{"formula": "AlCo2Ti", "sg": "P4/mmm", "case": "+2% isotropic strain within the (110) plane", "xc": "DFT (PBE)", "density of states within about 0.2 eV of the Fermi energy [states/eV per atom]": 0.550, "average band velocity magnitude at E_F [10⁵ m/s]": 2.934, "spin polarization ratio near the Fermi energy [%]": 52.16, "largest single-site spin moment (m_max) [μB]": 0.584, "strain energy per atom [meV/atom]": 8.672, "mean in-plane stress σ_∥ (positive = tensile) [GPa]": 5.691, "observed": "unstrained AlCo2Ti (Fm-3m): ordered moment = 0.35 μB (for Co)"}
{"formula": "Al2RbKGe2O8", "sg": "P3", "case": "+2% isotropic strain within the (0001) plane", "xc": "DFT (PBE)", "cell parameter a [Å]": 5.482, "length of lattice vector c [Å]": 9.142, "ρ_calc [g cm⁻³]": 3.154, "average nearest-neighbor distance [Å]": 1.960, "min. Al–1NN distance [Å]": 1.755, "maximum first-shell bond length around aluminum [Å]": 1.784}
{"formula": "ZnSn2S2Se", "sg": "P3m1", "xc": "hybrid DFT (HSE06)", "theoretical electronic band gap [eV]": 1.89}
{"formula": "InGa2Al2As5", "sg": "Cm", "xc": "DFT-LDA", "average electron effective mass [m0]": 0.05}
{"formula": "tetradymite-type Bi2SeTe2", "xc": "DFT (r2SCAN)", "theoretical electronic band gap [eV]": 0.52, "observed": "band gap = 0.3 eV (n-type)"}
{"formula": "SnGeSi2O8", "sg": "Imm2", "case": "-2% isotropic strain within the (010) plane", "xc": "DFT (r2SCAN)", "harmonic mean of the directional hole effective masses [m0]": 1.363}
{"formula": "ordered Ge0.25Si0.75O2", "sg": "Cmmm", "case": "-1.5% isotropic strain within the (001) plane", "xc": "rigid-ion Morse (force field)", "strain energy per atom [meV/atom]": 5.521, "mean in-plane stress σ_∥ (positive = tensile) [GPa]": -7.108}
{"formula": "Ga2AlAs2Bi", "sg": "I-4m2", "case": "in the unit cell of Ga2AlAs2Sb", "xc": "PET-MAD-S 1.6 (machine-learned potential)", "shear modulus (VRH average) [GPa]": 36.55, "Young's modulus (Voigt–Reuss–Hill average) [GPa]": 92.72, "elastic tensor component C11 [GPa]": 119.5, "elastic tensor component C12 [GPa]": 31.38, "elastic tensor component C13 [GPa]": 50.83, "elastic tensor component C33 [GPa]": 95.26}
{"formula": "vacancy-ordered double perovskite Cs2SnCl6", "sg": "Fm-3m", "case": "+0.8% uniaxial strain along [001]", "xc": "DFT (PBEsol)", "wavenumber of the lowest-lying optical phonon at the Brillouin zone centre (negative if imaginary) [cm⁻¹]": 45.22, "mean high-frequency relative permittivity": 2.967, "isotropically averaged refractive index n(λ → ∞)": 1.723, "observed": "unstrained Cs2SnCl6 (Fm-3m): refractive index = 1.672 (powder, at 589 nm, grain immersion in white light)"}
{"formula": "B2 MnPt", "sg": "Pm-3m", "xc": "DFT-LDA", "remark": "not the ground state", "magnetization M [μB per atom]": 2.17}
{"formula": "NbLi2AsO6", "sg": "R3", "xc": "DFT (PBE)", "formation energy from the elements [eV per atom]": -1.94}
{"formula": "cubic perovskite potassium metaniobate", "case": "-2.25% isotropic strain within the (110) plane", "xc": "DFT (PBEsol)", "strain energy per atom [meV/atom]": 15.99, "mean in-plane stress σ_∥ (positive = tensile) [GPa]": -9.271}